DFT-r2SCAN gives tetragonal La3Ni4Si4 (I4/mmm) a V/N of 18 Å³/atom.
r2SCAN+rVV10 predicts that monoclinic Na2SnTeO6 (P2_1/c) has a V/N of 11 Å³/atom. When it is measured, the volume is 11.35 Å³/atom (diffraction).
DFT-r2SCAN predicts that monoclinic KVTeO5 (P2_1/c) has a V/N of 18 Å³/atom. Experimentally, KVTeO5 (P21/c) has a volume of 15.41 Å³/atom (293 K, diffraction).
DFT-r2SCAN gives Rb3NaMg4H12 (Im-3m) a V/N of 13 Å³/atom.